Simulation summary

Measurements on unstrained GaS (P63/mmc) find a band gap of 2.53 eV.
Task: estimate the GW (G₀W₀@PBE) result for β-gallium(II) sulfide (ε_biax = -2.25% in the (0001) plane).
Answer: computed band gap 2.53 eV

Q: What does HSE06 give for HfSi₂O₆ [C222] (at p = 12 GPa)?
A: The computed band gap is 5.87 eV.

Measurements on unstrained ScAlO3 (Pnma) find a volume of 9.30 Å³/atom (283 K, diffraction).
Q: What does rigid-ion Morse (force field) give for scandium aluminate [R32] (ε_biax = +1% in the (0001) plane)?
A: The volume is 10.2 Å³ per atom.

When Cu (Fm-3m) at ambient pressure is measured, the volume is 11.81 Å³/atom (diffraction).
Q: What does GFN1-xTB (tight binding) give for hcp copper (at p = 9 GPa)?
A: The volume is 12.7 Å³ per atom.

Q: What does PBE give for BaCaTi₂O₆ [Pmm2] (uniaxially strained by +1.5% along [010])?
A: The volume is 12.9 Å³ per atom.

Task: estimate the rev-vdW-DF2 result for MoReSe₄ [P6̄m2].
Answer: calculated density 8.166 g/cm^3, mean nearest-neighbor separation 2.537 angstrom, unit-cell parameter a 3.306 angstrom, length of lattice vector c 12.85 angstrom and average nearest-neighbor distance at the 3-coordinate Se site 2.537 angstrom

Task: estimate the MACE-MPA-0 (machine-learned potential) result for tetracobalt nitride [P4̄3m].
Answer: enthalpy of formation 0.29 eV/atom

Q: What does LDA give for Mg2CuHgO4 [R3m]?
A: The density of electronic states g(E) within roughly 0.2 eV on either side of the Fermi level is 0.248 states/eV per atom, the spin polarization near the Fermi level is -82.00 % and the maximum atom-resolved spin moment is 0.544 μ_B.